{"formula": "Cd₅Zn₂STe₆", "sg": "Cm", "xc": "r2SCAN meta-GGA", "direction-averaged hole mass m_h (harmonic mean) [m_0]": 0.236}
{"formula": "SrTa2O6", "sg": "P4/mmm", "case": "-1% biaxial strain in the (001) plane", "expt.": "unstrained SrTa2O6 (Pnma): volume 13.12 Å³/atom (diffraction)", "xc": "r2SCAN meta-GGA", "cell volume per atom [Å3/atom]": 14}
{"formula": "YBiCu₂Te₄", "sg": "P2/m", "xc": "evGW@r2SCAN", "strong-absorption edge at α = 10 × 10⁴ cm⁻¹ [eV]": 2.198, "spectral reflectance at 589 nm [%]": 41.92, "n at 589 nm": 4.660, "imaginary refractive index (589 nm)": 0.249, "n at 193 nm": 1.433, "imaginary refractive index (193 nm)": 1.972}
{"formula": "La₅SeP₄", "sg": "R3̄m", "xc": "PET-MAD-S 1.6 (machine-learned potential)", "minimum optical phonon frequency ω_min at the Γ point (imaginary modes negative) [1/cm]": 55.15}
{"formula": "PdPt₄", "sg": "C2/m", "case": "uniaxial strain ∥ [010]: +1%", "xc": "r2SCAN meta-GGA", "cell volume per atom [Å3/atom]": 15}
{"formula": "AgNiI₄", "sg": "C2", "case": "shear strain of +3% between the [010] and [100] directions", "xc": "DFT-LDA", "calculated bandgap [eV]": 0.0}
{"formula": "Hf₃GaC", "sg": "Pm3̄m", "xc": "GGA-PBEsol", "formation enthalpy [eV/atom]": -0.5}
{"formula": "SrHfS3", "sg": "Cmcm", "xc": "r2SCAN meta-GGA", "cell volume per atom [Å3/atom]": 23}
{"formula": "IrCoSi₄", "sg": "R3̄m", "xc": "r2SCAN meta-GGA", "unit cell dimension a [angstrom]": 3.843, "unit cell dimension c [angstrom]": 39.00, "ρ [g/cm3]": 7.259, "mean nearest-neighbour distance [angstrom]": 2.332}
{"formula": "HT-TiPtGe", "case": "(001) plane strained biaxially by -0.75%", "xc": "PET-OMat-S (machine-learned potential)", "cell volume per atom [Å3/atom]": 16}
{"formula": "PtPdZnGa", "sg": "P4mm", "xc": "GGA-PBEsol", "bulk modulus K [GPa]": 183}
{"formula": "MgCd₂Zn₂O₅", "sg": "P1", "xc": "GGA-PBEsol", "remark": "doubtful: it relaxed to a cell whose proportions differ from the given one's by over 8%", "formation enthalpy [eV/atom]": -1.5}
{"formula": "Sr₅Pt₄", "sg": "C2/m", "xc": "MACE-MPA-0 (machine-learned potential)", "minimum optical phonon frequency ω_min at the Γ point (imaginary modes negative) [1/cm]": 38.70}
{"formula": "MgHg₂Zn₃Te₆", "sg": "Pmm2", "case": "at 4 gigapascals", "xc": "HSE06 hybrid DFT", "effective mass of electrons [m_0]": 0.11}
{"formula": "LiSeAsS", "sg": "Cm", "xc": "GGA-PBEsol", "cell volume per atom [Å3/atom]": 20}
{"formula": "Ta11Cr", "sg": "Cmmm", "xc": "vdW-DF3-opt1", "mean density of states in a window of roughly ±0.4 eV centred on E_F [states/eV per atom]": 1.274}
{"formula": "LaCoPb", "sg": "P4/nmm", "xc": "MACE-MPA-0 (machine-learned potential)", "bulk modulus K [GPa]": 54}
{"formula": "niobium(IV) telluride", "sg": "P6₃/mmc", "expt.": "NbTe2 (monoclinic, distorted octahedral, C2/m): density 7.37 g/cm³", "xc": "r2SCAN+D3(BJ)", "unit cell dimension a [angstrom]": 3.693, "unit cell dimension c [angstrom]": 26.85, "ρ [g/cm3]": 7.290, "mean nearest-neighbour distance [angstrom]": 2.794, "shortest Te–neighbor distance in the first coordination shell [angstrom]": 2.790, "maximum first-shell bond length around tellurium [angstrom]": 2.797}
{"formula": "HfZr₂NbTe₈", "sg": "P2/m", "xc": "rVV10", "cell volume per atom [Å3/atom]": 30}
{"formula": "Pd₂PtAuZn", "sg": "Cmcm", "xc": "HSE06 hybrid DFT", "formation enthalpy [eV/atom]": -0.3}
{"formula": "NaCrSe₂", "sg": "P3̄m1", "xc": "HSE06 hybrid DFT", "calculated bandgap [eV]": 1.4}
{"formula": "Cs₂GaH₄F", "sg": "P4/mmm", "xc": "r2SCAN meta-GGA", "formation enthalpy [eV/atom]": -0.8}
{"formula": "YLuCu2In4", "sg": "Amm2", "xc": "GGA-PBEsol", "formation enthalpy [eV/atom]": -0.4}
{"formula": "Ca2Pd3O5", "sg": "Cmmm", "case": "at 15 GPa", "xc": "r2SCAN meta-GGA", "cell volume per atom [Å3/atom]": 11}